Computed values

- SrB4S7 [Pmn21], (110) slab: r2SCAN surface energy γ 0.5 J/m^2
- Eu-Y-In compound EuYIn [P63/mmc]: r2SCAN elongation ratio of the Wulff shape 1, Wulff shape flatness 1.12, Wulff area fraction of the main facet family 32 %, Wulff-averaged surface energy 0.898 J/m^2, formation energy E_f of 5 nm NPs -0.273 eV atom⁻¹, sphericity Ψ of the equilibrium particle shape 0.97
- VCrB4 [P6/mmm]: r2SCAN largest site-resolved magnetic moment 2.26 μ_B, magnetisation μ0M 0.00 T, absolute spin polarisation at the Fermi level 0.00 %, energy change from FM to the most stable non-FM ordering -17 meV per magnetic atom
- neodymium hexaboride [Pm-3m]: derived from r²SCAN, and from the RPA on the lowest face (on RPBE's orbitals, with r²SCAN's relaxation) shear modulus times atomic spacing, normalized by the random-phase approximation (RPA) surface energy 14.7
- Li2TeCl6 [P-31m]: r²SCAN+rVV10 magnetic moment 0.0 Bohr magnetons per atom
- NdCo2Ge2 (neodymium cobalt germanide) [I4/mmm], (116) slab: r2SCAN E_vac − EF 4.0 eV
- Sc6AsSe5 [C2/m], (10-1) slab: PBEsol surface energy γ 0.6 J/m^2
- Hf-Ni-Bi compound HfNiBi [Pmma]: r2SCAN elongation ratio of the Wulff shape 1.14, Wulff shape flatness 12.84, Wulff area fraction of the main facet family 87 %, Wulff-averaged surface energy 0.214 J/m^2, sphericity Ψ of the equilibrium particle shape 0.38
- In3AlSb4 (indium aluminum antimonide) [P-43m], (110) slab: r²SCAN+rVV10 surface energy γ 0.6 J/m^2
- Th5Rh2 [C2/c], (30-1) surface: r2SCAN E_vac − EF 3.1 eV
- Sr3IrO6 (strontium iridium oxide) [P21/c]: harmonic phonons (r²SCAN, with PBEsol+U's Born charges) softest optical mode frequency at the Γ point (r2SCAN, negative for an unstable mode) 71 cm-1, ω_max(Γ) (r2SCAN, no LO-TO splitting) 730 cm-1, minimum r2SCAN phonon frequency at cell-doubling zone-boundary points (negative if imaginary) -7 cm-1, upper limit of the r2SCAN phonon spectrum 730 cm-1
- SrSbF5 [Pbcm], (100) surface: r²SCAN+rVV10 surface energy γ 0.5 J/m^2
- zinc-blende InP [F-43m], Li on In's site: the study of a defect (r²SCAN, against HSE06's band edges) mid-gap defect formation energy in the most favourable chemical-potential limit 1.86 eV
- BaBi2O4 (barium bismuth oxide) [C2/m]: a symmetry test for polarity (on r²SCAN's structure) intrinsic ferroelectric switching field Esw 0 MV/cm
- BaAlBO4 [C2]: r2SCAN cell volume per atom 15 A^3/atom
- fcc La [Fm-3m], no spin: r2SCAN calculated density 6.25 g/cm³, cohesive energy Ec 3.92 eV atom⁻¹, DOS at the Fermi level 1.967 per eV per atom; vs lab value: La (P63/mmc): cohesive energy = 431 kJ/mol (atomisation enthalpy); La (fcc, Fm-3m): density = 6.15 g/cm³ (293 K)
- Mg4ZnSe5 [P21], (10-1) surface: r2SCAN surface energy γ 0.5 J/m^2
- wolframite-type magnesium molybdate [P2/c]: r2SCAN optical dielectric constant calculated with r2SCAN 4.49
- Ba3PdAs2 (barium palladium arsenide) [Pnma]: r²SCAN+rVV10 B0 37 GPa
- K2Te2O5 [P21/c]: r2SCAN calculated density 4.24 g/cm³, energy relative to competing phases -20 meV per atom, cohesive energy Ec 3.76 eV atom⁻¹
- InGa3O6 [P-1], In on Ga's site: the study of a defect (r²SCAN, against HSE06's band edges, with one trapped carrier's self-interaction removed) mid-gap defect formation energy in the most favourable chemical-potential limit 0.15 eV
- La6UO12 (lanthanum uranium oxide) [R-3]: r2SCAN ε_static (point-charge screening) 17.5
- rock-salt strontia, spin-paired calculation: r2SCAN cell volume per atom 17 A^3/atom; vs lab value: SrO (Fm-3m): volume = 17.18 Å³/atom (diffraction)
- beta-cadmium diphosphide: HSEsol theoretical Eg 2.1 eV; vs lab value: band gap = 2.02 eV (single crystal, 293 K)
- LiTCB [P-43m], (221) slab: r²SCAN+rVV10 surface energy γ 0.3 J/m^2
- Ga2SiTe [I-42d], (101) slab: r2SCAN surface energy γ 0.7 J/m^2
- Mg-Ta-W compound MgTa48W16 [R3m], spin-paired calculation: r2SCAN formation enthalpy 0.1 eV atom⁻¹
- gallium(III) nitride: r2SCAN calculated density 6.11 g/cm³, energy relative to competing phases -646 meV per atom, cohesive energy Ec 4.47 eV atom⁻¹; vs lab value: density = 6.1 g/cm³ (298 K), cohesive energy = 204.7 kcal/mol (298 K)
- hafnium diarsenide [Pnma]: r2SCAN formation enthalpy -0.9 eV atom⁻¹
- Ga7OsTa8F48 (gallium osmium tantalum fluoride) [P1]: r2SCAN (remark: the magnetic order is undecided) largest site-resolved magnetic moment 1.86 μ_B, magnetisation μ0M 0.03 T, energy change from FM to the most stable non-FM ordering 0.0 meV per magnetic atom
- Pd3S8 (palladium sulfide) [R-3], (10-11) slab: RPBE RPBE ΔE_ads(*H) -0.10 eV
- HoTe3 [Cmcm]: r²SCAN+D3 energy of exfoliation 26.3 meV/Å^2, exfoliation energy excluding the vdW contribution 5.51 meV/Å^2